Computed values

| formula | symmetry | system | method | remark | result | experiment |
|---|---|---|---|---|---|---|
| Sc2GaAlN4 | P4/mmm | - | DFT (PBEsol) | - | effective mass of electrons 0.29 mₑ | - |
| BAl4As4Sb | I-4m2 | - | MS-PBEl | - | ΔHf -0.22 eV atom⁻¹ | - |
| HfZrMoGa | P4mm | - | vdW-DF3-opt2 | - | mean atomic volume 18.2 Å³/atom | - |
| SiO2 | Ibam | -1.2% biaxial strain in the (010) plane | DFT (PBEsol) | - | mean atomic volume 13.1 Å³/atom | unstrained SiO2 (P3221): volume = 12.55 Å³/atom (diffraction) |
| LaAu4Ag2 | I4/mmm | - | r2SCAN+SOC | - | mean atomic volume 20.1 Å³/atom | - |
| PtTe2 | P-3m1 | - | rev-vdW-DF2 | - | lowest zone-center optical phonon frequency (negative if imaginary) 107.0 1/cm | - |
| InGaAl4P6 | P3m1 | - | r2SCAN meta-GGA | without LO-TO splitting | maximum zone-center phonon frequency (no LO-TO splitting) 471 1/cm | - |
| Mn2FeSi | F-43m | - | OFR2 | not the ground state; doubtful | mean atomic volume 10.6 Å³/atom | - |
| ZnAg | R-3m | on the lattice of AuAg | r2SCAN meta-GGA | - | average nearest-neighbor distance ⟨dNN⟩ 2.900 Å; mean distance between the zinc site and the 12 closest atoms 2.908 Å | - |
| Hg3ZnTe4 | Amm2 | at 1 GPa | HSE06 hybrid DFT | - | calculated smallest direct gap 0.431 eV | - |
| YCoSi | P4/nmm | - | SevenNet-0 (machine-learned potential) | - | lowest zone-center optical phonon frequency (negative if imaginary) 110.9 1/cm | - |
| C | R-3m | - | GFN1-xTB (tight binding) | doubtful: the k-mesh, or the interpolation on it, may be too coarse; without LO-TO splitting | maximum zone-center phonon frequency (no LO-TO splitting) 1516 1/cm | C (diamond, Fd-3m): highest zone-centre phonon = 1332 cm⁻¹ (single crystal, Raman) |
| B1 HfC | - | +1.5% uniaxial strain along [110] | OFR2 | - | mean density of states in a window of roughly ±0.2 eV centred on EF 0.136 states/eV per atom; isotropically averaged Drude plasma energy 3.600 eV; directionally averaged resistivity–mean free path product 26.83 10⁻¹⁶ Ω m²; E_strain 3.523 meV/atom; uniaxial stress (+ tensile, − compressive) 6.578 GPa | - |
| TaNb5S6 | P-31m | +3% biaxial strain in the (0001) plane | DFT (PBEsol) | doubtful | E_strain 24.55 meV/atom | - |
| Cd3HgZn2Se6 | Cm | - | r2SCAN meta-GGA | - | ΔHf -0.68 eV atom⁻¹ | - |
| Cs3RbK2Au3Cl3 | Cm | - | DFT (PBEsol) | - | mean atomic volume 38.6 Å³/atom | - |
| Li2ClI | I-42d | -1.5% biaxial strain in the (001) plane | DFT-LDA | - | mean atomic volume 24.4 Å³/atom | - |
| Pb3Sn2S4Se | R3m | +0.8% biaxial strain in the (0001) plane | DFT (PBEsol) | without LO-TO splitting | maximum zone-center phonon frequency (no LO-TO splitting) 229 1/cm | - |
| VWSe2Te2 | P-6m2 | - | rVV10 | without LO-TO splitting | maximum zone-center phonon frequency (no LO-TO splitting) 295 1/cm | - |
| Cs2Ga2As2O | C2/m | +6.75% shear strain between [100] and [010] | SevenNet-l3i5 (machine-learned potential) | without LO-TO splitting | maximum zone-center phonon frequency (no LO-TO splitting) 437 1/cm | - |
| antiperovskite Mg3NSb | - | at 5 GPa | DD-r2SCANH | - | calculated energy gap 1.66 eV | Mg3NSb (Pm-3m): smallest direct gap = 1.3 eV (film, 295 K, optical absorption onset) |
| CaAlLaAg | P4mm | on the lattice of CaMgLaAg | HSE06 hybrid DFT | doubtful | mean density of states in a window of roughly ±0.2 eV centred on EF 0.429 states/eV per atom; Fermi velocity averaged over the Fermi surface 3.737 10⁵ m/s | - |
| RbTl2NbSe4 | I-42m | at 1 GPa | DFT (PBEsol) | without LO-TO splitting | maximum zone-center phonon frequency (no LO-TO splitting) 315 1/cm | - |
| Ga3Al2N2As3 | I-4m2 | - | DFT (PBEsol) | - | mean atomic volume 17.2 Å³/atom | - |
| orthorhombic HgO | - | +3.38% shear strain between [100] and [001] | HSE06+D3 | - | E_strain 0.460 meV/atom; shearing stress 0.265 GPa | - |
| LaAl3C3 | P63/mmc | - | SCAN | doubtful: it includes the strain energy of another functional's geometry | ΔHf -0.29 eV atom⁻¹ | - |
| ZnHg2TeSSe | P21 | - | WC | doubtful: it includes the strain energy of another functional's geometry | ΔHf -0.34 eV atom⁻¹ | - |
| Na2CdSnSe3S | P1 | - | DFT (PBEsol) | - | ΔHf -0.72 eV atom⁻¹ | - |
| CaPd2SiAs | I4mm | - | DFT-LDA | - | mean density of states in a window of roughly ±0.2 eV centred on EF 0.487 states/eV per atom | - |
| Mg2LaNbO6 | R3 | - | HSE06 hybrid DFT | - | mean atomic volume 12.0 Å³/atom | - |
| Co2HfSi2 | I4/mmm | +1.5% biaxial strain in the (100) plane | HSE06 hybrid DFT | - | calculated energy gap 0.00 eV | - |
| hexagonal BN | - | - | SCAN | - | calculated smallest direct gap 5.163 eV | BN (hexagonal (layered), P63/mmc): smallest direct gap = 6.42 eV (film, 300 K, photocurrent excitation spectroscopy) |